First-principles data

ZrPdAl<sub>2</sub> (space group P4/mmm) / DFT-r2SCAN / cell volume per atom 16.6 Å³/atom
Cs2I4O11 (space group P21/c) / DFT-r2SCAN / cell volume per atom 19.4 Å³/atom [experimental value: volume = 19.29 Å³/atom (293 K, diffraction)]
Sc4Ir2In5 (space group P2/m) / DFT-r2SCAN / electron occupation of the 5p subshell per indium atom 2.2 / occupied In 5p band center relative to the Fermi level -2.78 eV
Cu<sub>4</sub>AgSb (space group F-43m) / DFT-r2SCAN / main component V<sub>zz</sub> of the EFG tensor at Cu -5.97 ×10²¹ V/m² / Cu-site field-gradient asymmetry parameter 0.00 / modulus of the copper nuclear quadrupole coupling e²Qq/h 31.7 MHz / highest pure quadrupole resonance frequency of copper 15.9 MHz / main component V<sub>zz</sub> of the EFG tensor at Ag 0.00 ×10²¹ V/m² / main component V<sub>zz</sub> of the EFG tensor at Sb 0.00 ×10²¹ V/m²
CaCl2·4H2O (space group P21/c) / r2SCAN+rVV10 / ΔE<sub>f</sub> -1.43 eV per atom [experimental value: CaCl2(H2O)4 (P-1): formation enthalpy = -480.2 kcal/mol (single crystal, 298 K)]
RuPt<sub>6</sub>Zn (space group P4/mmm) / DFT-r2SCAN / on-site magnetic moment m_Ru 2.06 Bohr magnetons
BaMgZnSn<sub>2</sub> (space group I-4m2) / DFT-r2SCAN / calculated energy gap 0.00 eV
NaAuNpSe3 (space group Cmcm) / DFT-HSE06 / calculated direct gap E<sub>g</sub>^dir 1.54 eV
AuInTe<sub>2</sub> (space group I-42m) / r2SCAN with spin–orbit coupling / valence-band spin splitting Δ<sub>v</sub> 20 meV / CB spin splitting 25 meV / spin-splitting coefficient α for conduction electrons 0.54 eV Å
ordered Ba<sub>0.5</sub>Sr<sub>1.5</sub>Mg (space group P4mm) / DFT-r2SCAN / main component V<sub>zz</sub> of the EFG tensor at Ba -3.00 ×10²¹ V/m² / Ba-site field-gradient asymmetry parameter 0.00 / modulus of the barium nuclear quadrupole coupling e²Qq/h 17.1 MHz / highest pure quadrupole resonance frequency of barium 8.57 MHz
TlIO<sub>2</sub>Cl<sub>2</sub> (space group Cmcm) / r2SCAN with spin–orbit coupling / valence-band spin splitting Δ<sub>v</sub> 0.00 meV / linear-in-k valence-band spin-splitting parameter 0.00 eV Å / CB spin splitting 0.00 meV / spin-splitting coefficient α for conduction electrons 0.00 eV Å
BaCe<sub>2</sub>NiS<sub>5</sub> (space group I4/mcm) / DFT-r2SCAN / ΔE<sub>f</sub> -2.01 eV per atom